ordered PbTe0.5S0.5 (#123)
functional: r2SCAN
shear modulus (Hill average): 28.68 GPa
Young's modulus (Hill average): 72.12 GPa
Poisson's ratio (Hill average): 0.257
longitudinal speed of sound in a polycrystal: 3.376 km/s
transverse speed of sound in a polycrystal: 1.930 km/s
elastic Debye temperature: 203.3 K

SnCuPF (P4/mmm)
functional: PET-MAD-S 1.6 (machine-learned potential)
shear modulus (Hill average): 35.17 GPa
Young's modulus (Hill average): 90.92 GPa
elastic constant C11: 98.14 GPa
elastic constant C12: 38.32 GPa
elastic constant C13: 34.80 GPa
elastic constant C33: 320.1 GPa

LaNiZnSi (#65)
functional: MACE-MPA-0 (machine-learned potential)
shear modulus (Hill average): 41.59 GPa
Young's modulus (Hill average): 106.5 GPa

Mo3RuSi4 (#187)
functional: PET-OMat-S (machine-learned potential)
shear modulus (Hill average): 95.71 GPa
Young's modulus (Hill average): 248.4 GPa
elastic constant C11: 270.1 GPa
elastic constant C12: 127.6 GPa
elastic constant C13: 188.9 GPa
elastic constant C33: 353.5 GPa

CoCuSi4 (#166)
functional: PET-OMat-S (machine-learned potential)
shear modulus (Hill average): 38.07 GPa
Young's modulus (Hill average): 104.2 GPa
elastic constant C11: 186.3 GPa
elastic constant C12: 114.4 GPa
elastic constant C13: 101.9 GPa
elastic constant C33: 179.6 GPa

PrFe2GaSb (#107)
functional: SevenNet-l3i5 (machine-learned potential)
remark: doubtful: it relaxed to a cell whose proportions differ from the given one's by over 8%
shear modulus (Hill average): 36.34 GPa
Young's modulus (Hill average): 92.55 GPa
elastic constant C11: 122.4 GPa
elastic constant C12: 53.81 GPa
elastic constant C13: 50.65 GPa
elastic constant C33: 76.41 GPa

InGaAlAs3 (#44)
functional: MACE-MPA-0 (machine-learned potential)
shear modulus (Hill average): 26.67 GPa
Young's modulus (Hill average): 70.00 GPa
Poisson's ratio (Hill average): 0.312
Vickers hardness (empirical estimate): 4.028 GPa
longitudinal speed of sound in a polycrystal: 4.540 km/s
transverse speed of sound in a polycrystal: 2.372 km/s

TiPdSi2 (Pmn21)
functional: PET-OMat-S (machine-learned potential)
shear modulus (Hill average): 50.02 GPa
Young's modulus (Hill average): 134.8 GPa

Mg4Zn3O7 (C2/m)
functional: rigid-ion Morse (force field)
shear modulus (Hill average): 105.9 GPa
Young's modulus (Hill average): 264.9 GPa
Poisson's ratio (Hill average): 0.251
longitudinal speed of sound in a polycrystal: 7.856 km/s
transverse speed of sound in a polycrystal: 4.532 km/s
elastic Debye temperature: 711.7 K

ZnSnO3 (#12)
functional: MACE-MPA-0+D3(BJ) (machine-learned potential)
shear modulus (Hill average): 44.94 GPa
Young's modulus (Hill average): 120.6 GPa

BaSrTiSnO6 (#216)
functional: MACE-MPA-0 (machine-learned potential)
shear modulus (Hill average): 93.86 GPa
Young's modulus (Hill average): 233.1 GPa
highest zone-centre vibration of the computed cell: 742.3 cm⁻¹

RbAlHf2S4O2 (Cmmm)
functional: SevenNet-l3i5+D3(BJ) (machine-learned potential)
shear modulus (Hill average): 43.17 GPa
Young's modulus (Hill average): 112.0 GPa
highest zone-centre vibration of the computed cell: 617.8 cm⁻¹
Poisson's ratio (Hill average): 0.297
longitudinal speed of sound in a polycrystal: 5.408 km/s
transverse speed of sound in a polycrystal: 2.903 km/s

PbNbO3 (#221)
functional: MACE-MPA-0 (machine-learned potential)
shear modulus (Hill average): 46.57 GPa
Young's modulus (Hill average): 128.4 GPa
elastic constant C11: 269.2 GPa
elastic constant C12: 129.0 GPa
elastic constant C44: 35.23 GPa
Poisson's ratio (Hill average): 0.378

Hf4Zr2TiIrSi8 (#6)
functional: PET-OMat-S (machine-learned potential)
shear modulus (Hill average): 77.17 GPa
Young's modulus (Hill average): 197.6 GPa
highest zone-centre vibration of the computed cell: 413.7 cm⁻¹
energy of mixing from Hf4Ti3IrSi8 and Hf4Zr3IrSi8 in the Pm structure: 7.097 meV/atom
Poisson's ratio (Hill average): 0.281
longitudinal speed of sound in a polycrystal: 5.453 km/s

In3Ga4AlSe8 (P3m1)
functional: PET-OMat-S+D3(BJ) (machine-learned potential)
shear modulus (Hill average): 17.40 GPa
Young's modulus (Hill average): 43.82 GPa
elastic constant C11: 81.16 GPa
elastic constant C12: 26.41 GPa
elastic constant C13: 10.51 GPa
elastic constant C33: 39.19 GPa

Ir2PdNi3Si3 (#38)
functional: PET-OMat-S (machine-learned potential)
shear modulus (Hill average): 77.04 GPa
Young's modulus (Hill average): 206.2 GPa
highest zone-centre vibration of the computed cell: 403.9 cm⁻¹
energy of mixing from PdNiSi and IrNiSi in the P-62m structure: -8.319 meV/atom
Poisson's ratio (Hill average): 0.338
longitudinal speed of sound in a polycrystal: 5.335 km/s

ordered Cd0.25Mg0.75Se0.25Te0.75 (#25)
functional: PET-MAD-S 1.6 (machine-learned potential)
shear modulus (Hill average): 13.56 GPa
Young's modulus (Hill average): 36.36 GPa
Poisson's ratio (Hill average): 0.341
longitudinal speed of sound in a polycrystal: 3.672 km/s
transverse speed of sound in a polycrystal: 1.804 km/s
elastic Debye temperature: 189.5 K

AgCuAl (#156)
functional: EAM (force field)
shear modulus (Hill average): 37.21 GPa
Young's modulus (Hill average): 101.2 GPa
elastic constant C11: 180.6 GPa
elastic constant C12: 95.31 GPa
elastic constant C13: 84.28 GPa
elastic constant C33: 192.5 GPa

ordered ZnSe0.5Te0.5 (#115)
functional: PBEsol
shear modulus (Hill average): 25.64 GPa
Young's modulus (Hill average): 66.91 GPa
elastic constant C11: 98.56 GPa
elastic constant C12: 27.55 GPa
elastic constant C13: 45.99 GPa
elastic constant C33: 78.35 GPa

SrCoO2 (#152)
functional: PET-OMat-S (machine-learned potential)
shear modulus (Hill average): 25.42 GPa
Young's modulus (Hill average): 69.66 GPa
elastic constant C11: 129.6 GPa
elastic constant C12: 83.85 GPa
elastic constant C13: 66.54 GPa
elastic constant C33: 116.4 GPa

Ni2Cu3 (#12)
functional: EAM (force field)
shear modulus (Hill average): 62.64 GPa
Young's modulus (Hill average): 165.6 GPa
Poisson's ratio (Hill average): 0.322
longitudinal speed of sound in a polycrystal: 5.191 km/s
transverse speed of sound in a polycrystal: 2.662 km/s
elastic Debye temperature: 392.4 K

ordered CuIn0.5Al0.5O2 (#12)
functional: PBEsol
shear modulus (Hill average): 54.09 GPa
Young's modulus (Hill average): 145.2 GPa
Poisson's ratio (Hill average): 0.342

Sr4H4Br3Cl (#107)
functional: PET-OMat-S (machine-learned potential)
shear modulus (Hill average): 18.75 GPa
Young's modulus (Hill average): 46.57 GPa
highest zone-centre vibration of the computed cell: 942.0 cm⁻¹
energy of mixing from SrHBr and SrHCl in the P4/nmm structure: 4.092 meV/atom
Poisson's ratio (Hill average): 0.242
longitudinal speed of sound in a polycrystal: 3.716 km/s

ordered Hf0.5Ti0.5Cl4 (#3)
functional: PBE+D3(BJ)
shear modulus (Hill average): 6.47 GPa
Young's modulus (Hill average): 16.38 GPa
highest zone-centre vibration of the computed cell: 440.3 cm⁻¹
energy of mixing from HfCl4 and TiCl4 in the P2/c structure: 1.118 meV/atom

Al4SiO8 (C2/m)
functional: rigid-ion Morse (force field)
shear modulus (Hill average): 100.2 GPa
Young's modulus (Hill average): 258.1 GPa
Poisson's ratio (Hill average): 0.288
longitudinal speed of sound in a polycrystal: 9.604 km/s
transverse speed of sound in a polycrystal: 5.237 km/s
elastic Debye temperature: 829.0 K

TiSn2S6 (#12)
functional: PET-OMAD-S+D3(BJ) (machine-learned potential)
shear modulus (Hill average): 28.79 GPa
Young's modulus (Hill average): 71.79 GPa

ordered In0.5Ga0.5Sb (#156)
functional: PBEsol+D3
remark: doubtful
shear modulus (Hill average): 21.94 GPa
Young's modulus (Hill average): 57.32 GPa
elastic constant C11: 77.69 GPa
elastic constant C12: 40.73 GPa
elastic constant C13: 25.62 GPa
elastic constant C33: 105.5 GPa

HfZr2W3N6 (#143)
functional: MACE-MPA-0 (machine-learned potential)
shear modulus (Hill average): 56.20 GPa
Young's modulus (Hill average): 156.6 GPa
highest zone-centre vibration of the computed cell: 520.4 cm⁻¹
energy of mixing from ZrWN2 and HfWN2 in the P3 structure: 0.361 meV/atom
Poisson's ratio (Hill average): 0.393

WMo2S3Se3 (#8)
functional: SevenNet-l3i5+D3(BJ) (machine-learned potential)
shear modulus (Hill average): 30.09 GPa
Young's modulus (Hill average): 77.73 GPa
Poisson's ratio (Hill average): 0.291

YCoNi3B (#21)
functional: SevenNet-l3i5 (machine-learned potential)
shear modulus (Hill average): 61.10 GPa
Young's modulus (Hill average): 162.5 GPa
highest zone-centre vibration of the computed cell: 611.0 cm⁻¹
energy of mixing from YNi4B and YCo4B in the P6/mmm structure: 16.25 meV/atom
Poisson's ratio (Hill average): 0.330
longitudinal speed of sound in a polycrystal: 5.676 km/s

Hf3AlC (Cmcm)
functional: PET-OMAD-S (machine-learned potential)
shear modulus (Hill average): 80.03 GPa
Young's modulus (Hill average): 199.0 GPa
highest zone-centre vibration of the computed cell: 580.2 cm⁻¹
Poisson's ratio (Hill average): 0.243
longitudinal speed of sound in a polycrystal: 4.588 km/s
transverse speed of sound in a polycrystal: 2.674 km/s

cubic SrTiO3
functional: SevenNet-0 (machine-learned potential)
shear modulus (Hill average): 98.94 GPa
Young's modulus (Hill average): 247.8 GPa
elastic constant C11: 302.2 GPa
elastic constant C12: 99.18 GPa
elastic constant C44: 97.28 GPa
Poisson's ratio (Hill average): 0.252
observed: shear modulus = 116.78 GPa (perovskite, 298 K, Hill average of single-crystal elastic constants, ultrasonic pulse), Young's modulus = 285 GPa, C11 = 318.1 GPa (cubic, single crystal), C12 = 102.5 GPa (single crystal, 293 K, ultrasonic), C44 = 122 GPa (cubic perovskite), Poisson's ratio = 0.23